Crystal, Space group, Case, Method, Remark, Result, measured
Au2Ga, "Fm-3m, #225", -, SCAN, -, V/N 18.2 Å³/atom, Au2Ga (Cmc21): volume 16.81 Å³/atom (diffraction)
VZnGa2, I-4m2, -1.2% uniaxial strain along [001], r²SCAN, -, a-axis length 3.650 Å; lattice parameter c 8.494 Å; volumetric mass density 7.505 g/cc; average nearest-neighbor distance ⟨dNN⟩ 2.581 Å; shortest Zn–X distance (X in the first shell) 2.581 Å; first-shell Zn bond distance (max.) 2.800 Å, -
CaSb, "P63/mmc, #194", (0001)-plane biaxial strain: +3%, TPSSh, doubtful, strain-induced change in total energy 13.12 meV/atom, -
PbCd2ZnSe4, "P1, #1", -, SCAN, doubtful: it includes the strain energy of another functional's geometry, heat of formation -0.60 eV/atom, -